Computed values

In the lab, CsCuBr3 (orthorhombic, face-sharing octahedral dimers, C2221) shows a band gap of 1.8 eV (powder, 300 K, diffuse reflectance UV-Vis).
Q: What does PBEsol+DMFT give for CsCuBr3 (P63/mmc)?
A: The theoretical band gap is 0.00 eV.

Task: estimate the v2-sregTM result for Ir3Se2Te4 (C2/m) (+1.5% uniaxial strain along [100]).
Answer: density of states within about 0.2 eV of the Fermi level 0.184 states/eV per atom

Q: What does PET-OMat-S (machine-learned potential) give for O₃PbRu (Pnma) (at 6 GPa) (remark: doubtful)?
A: The volume is 12.2 Å³/atom.

Q: What does MACE-MPA-0 (machine-learned potential) give for Ba₂H₃In₃Si₃Sr (R3)?
A: The lowest optical phonon at the zone centre (negative if imaginary) is 59.03 cm⁻¹.

Task: estimate the rVV10 result for C₂₂H₂₅Br₂NO₂S₂Ge (P1̄).
Answer: theoretical smallest direct gap 1.615 eV

Q: What does optB86b-vdW give for NbPd₇ (Fm3̄m) (at 3 GPa)?
A: The volume is 14.9 Å³/atom.

In the lab, Ti5Te4 (I4/m) at ambient pressure shows a volume of 21.65 Å³/atom (diffraction).
Task: estimate the LDA result for Ti5Te4 (I4/m) (at 1 GPa).
Answer: volume 20.2 Å³/atom

Task: estimate the MS0 result for RbLiHgTe2 (I-4m2) (on the lattice of CsLiHgTe2).
Answer: theoretical band gap 0.88 eV

Task: estimate the r2SCAN result for Cd₂Cu₄HfS₈Sn (Amm2) (-1.6% uniaxial strain along [100]).
Answer: theoretical band gap 0.77 eV

Q: What does PBEsol give for Ge₂Pt₂Ru₅Si₂ (P3m1) (at 20 GPa)?
A: The volume is 13.4 Å³/atom.

When P (black phosphorus, Cmce) at ambient pressure is measured, the electron mass is 0.12 m_e (single crystal, cyclotron mass, field perpendicular to bc plane, 10.4 meV, cyclotron resonance).
Q: What does rVV10 give for P (R3̄m) (at 4 GPa)?
A: The electron effective mass is 0.29 m_e.

Q: What does PET-OMAD-S (machine-learned potential) give for HfMgPtZn (P4₂/mmc)?
A: The shear modulus (Hill average) is 49.51 GPa, the Young's modulus (Hill average) is 131.7 GPa, the elastic constant C11 is 201.8 GPa, the elastic constant C12 is 69.61 GPa, the elastic constant C13 is 113.8 GPa and the elastic constant C33 is 166.3 GPa.